crystal, space group, method, result, experiment
rock-salt sodium hydride, -, r2SCAN meta-GGA, V/N 13.8 Å³/atom, volume 14.53 Å³/atom (diffraction)
TlMoO6P, #70, r2SCAN meta-GGA, calculated smallest direct gap 3.00 eV, -
Sn3Zn4PbO12, #146, r2SCAN+rVV10, net magnetic moment μ 0.00 μ_B/atom, -
layered monoclinic germanium diselenide, -, optB86b-vdW, net magnetic moment μ 0.00 μ_B/atom, -
"Si: the Si(001) surface with 1 Hf, 1 N and 1 H added, and 1 Si removed, structure 02df02", -, r2SCAN meta-GGA, energy change from the start -0.49 eV, -
"MoS2: monolayer MoS2 with 1 Mo and 2 S removed, structure 6a38ce", -, r2SCAN meta-GGA, energy change from the start -0.44 eV, -
F/Si3/H at an electron sheet density of 6×10¹² cm⁻², -, "VASP (PBE, rigid bands)", electric-field-induced band gap shift 29 meV; capacitance equivalent thickness 1.92 nm, -
K2H2TeO5, P-1, DFT (PBEsol), density ρ 3.13 g/cc, -